Calculated properties

Lu₂Sc₂InN₅ [#160] by GGA-PBEsol => bulk modulus B 194 GPa
ZrO₂ [#137] by r²SCAN => mean atomic volume 11.3 A^3/atom; vs lab value: volume = 11.13 Å³/atom (diffraction)
Ni₃Sn [#139], ε_biax = -3% in the (110) plane by r2SCAN+rVV10 => average DOS within approximately ±0.2 eV of the Fermi level 0.617 states/eV per atom, average vF 4.293 10⁵ m/s, strain energy 20.00 meV/atom, mean in-plane stress (negative in compression) -7.929 GPa
HfZrGeN [#187] by LDA+SOC => average DOS within approximately ±0.2 eV of the Fermi level 0.393 states/eV per atom
GaAl₂As₃ [#44] by GFN1-xTB (tight binding) => mean atomic volume 22.4 A^3/atom
In₄BiSb₃ [#107], at a pressure of 2 GPa by HSE => mean atomic volume 27.8 A^3/atom
Mg2Zn3S2Te3 [Imm2] by LDA => hole effective mass (harmonic mean over directions) 0.441 m₀
WIn₂AsO₈ [#65] by HSE => E_f -1.57 eV/atom
SnInPSe [P3m1] by r2SCAN+D3(BJ) => hole effective mass (harmonic mean over directions) 0.157 m₀
Cu₇Co [#225] by GGA-PBEsol (remark: not the ground state) => frequency of the lowest Γ-point optical mode (negative values denote imaginary frequencies) 126.0 1/cm
Ti₂Cu₃Ga [#123] by GGA-PBEsol => mean atomic volume 13.7 A^3/atom
ordered NaAlSe₁.₅S₀.₅ [#1] by PET-OMat-S (machine-learned potential) => E_f -1.08 eV/atom
Pt₆AuBi [#225] by PET-OMat-S (machine-learned potential) => bulk modulus B 183 GPa
NaBiSn₂O₆ [#146] by HSE03+SOC => bulk modulus B 130 GPa
Pd₈Te [#139], uniaxial strain ∥ [001]: +2% by GGA-PBEsol => mean atomic volume 15.2 A^3/atom
Ba2TeI2 [R-3m] by r2SCAN+rVV10 => electron effective mass 0.66 m₀
ordered NbS₀.₇₅Se₁.₂₅ [#156] by v2-sregTM => average DOS within approximately ±0.4 eV of the Fermi level 0.722 states/eV per atom
ScSbTe [#129] by HSE => E_f -0.92 eV/atom
ordered Mg₀.₅Cd₀.₂₅Hg₀.₂₅S₀.₂₅Se₀.₇₅ [#38] by LAK => calculated band gap 1.47 eV
CsBiN [#12] by r²SCAN => lattice constant a 9.467 Å, lattice constant b 5.487 Å, lattice constant c 9.155 Å, theoretical density 5.196 g/cm³, average nearest-neighbor distance ⟨dNN⟩ 2.524 Å, β (conventional cell) 106.9 degrees
Sr₂HgO₃ [#166] by DSH => calculated minimum direct band gap 5.043 eV
Ru₂Ga₃ [#139], constrained to the Ru₂Al₃ lattice by GGA-PBEsol => room-temperature resistivity 21.5 μΩ·cm
Sr₃Zn₃BiAs₂H₃ [#146], at a pressure of 10 GPa by PET-OMat-S (machine-learned potential) => frequency of the lowest Γ-point optical mode (negative values denote imaginary frequencies) 74.82 1/cm
In4Al3P7 [R3m] by r2SCAN+D3(BJ)-ATM+SOC => mean atomic volume 23.2 A^3/atom
BeZn₄Se₅ [#160] by r2SCAN+D3(BJ)-ATM => calculated band gap 2.24 eV
SbGaSe₂Te [#8] by r2SCAN+D3(BJ) (remark: without LO-TO splitting) => highest Γ-point phonon frequency 218 1/cm
IrCu₂ [#189] by r2SCAN+rVV10 => E_f 0.25 eV/atom
Pb₂TiNbO₆ [#123], ε_biax = +1% in the (001) plane by r²SCAN => strain perpendicular to the (001) plane -0.704 %
MgCdZn2S4 [I-42m] by GGA-PBEsol => elastic constant C13 58.61 GPa, elastic constant C33 92.30 GPa, elastic constant C44 33.13 GPa, isotropic Poisson ratio (VRH) 0.341, longitudinal acoustic velocity (polycrystalline average) 5.103 km s⁻¹, transverse wave speed cT in a polycrystalline solid 2.507 km s⁻¹
CuZn₂AlTe₄ [#121] by HSE => calculated minimum direct band gap 2.192 eV
In₆WO₁₂ [#148] by GGA-PBEsol => calculated minimum direct band gap 2.113 eV
Ta₂Se₃ [#11] by r²SCAN => mean atomic volume 20.3 A^3/atom